crystal	symmetry	functional	remark	net spin moment [μB/atom]	observed
SrLa2Si2S2	R-3m	PBEsol	-	0.0	-
B5CN4	C2/m	r2SCAN	-	0.0	-
Al2Si2O7	C2/c	HSE06	-	0.0	-
Sc6SeO12	R-3	HSE06	-	0.0	-
Cs6Lu8O12(O2)3	P-1	r2SCAN0	-	0.0	-
Heusler Ru2HfSn	Fm-3m	r2SCAN+rVV10	-	0.0	-
ScTcC2	P6_3/mmc	r2SCAN	-	0.0	-
LiGaAs	P-3m1	r2SCAN	-	0.0	-
Ag2ZnSiO4	C222_1	r2SCAN	-	0.0	-
HgIn6Te4	P-1	r2SCAN+rVV10	-	0.0	-
MnCoB2	Pmn2_1	r2SCAN	the magnetic order is undecided	0.0	Co0.5Mn0.5B (alloy, Pnma): saturation moment per atom 0.4245 μB (VSM)
NiBeP	Pnma	r2SCAN	-	0.0	-
Cd2Sn3O8	C2/m	r2SCAN	-	0.0	-
Hf2TiNb3O9N3	P21	HSE06	-	0.0	-
Li2Zr3N4	R-3m	r2SCAN	-	0.0	-
PbLa2Te4	I-42d	optB86b-vdW	-	0.0	-